Calculated properties

- TaTiSi<sub>2</sub> [R-3m], (11-20) facet, slab thickness = 7.2 Å: rev-vdW-DF2 work function 4.78 eV
- cubic InP [F-43m]: PBEsol volume 25.4 A^3/atom; vs expt.: volume 25.27 Å³/atom (diffraction)
- NbMnO<sub>4</sub> [Cmmm], Ru replacing Nb, 1 out of 6: PBEsol a-axis length 6.435 Å, lattice constant b 6.653 Å, lattice parameter c 2.917 Å, average distance from the dopant site to its 6 nearest neighbors 2.029 Å, relative change in mean atomic volume -5.229 %
- 4H-SnS<sub>2</sub>, two-dimensional crystal, 3L: PBE+D3(BJ) energy of cleavage 0.33 J m-2
- Al<sub>2</sub>BaP<sub>2</sub> [P6<sub>3</sub>/mmc], (11-20) facet, slab thickness = 6.0 Å: PBE surface energy γ 0.70 J m-2
- AlGa<sub>5</sub>N<sub>6</sub> [P31m], (10-10) facet, slab thickness = 14.3 Å: HSE06@PBE calculated VBM–CBM gap 3.41 eV
- Ga2PAs [Cm]: SCAN volume 21.4 A^3/atom
- Sn<sub>2</sub>Si<sub>3</sub>C<sub>2</sub>Ge<sub>3</sub> [Cm], (010) facet, slab thickness = 3.8 Å: PBE ionization potential (IP) 4.77 eV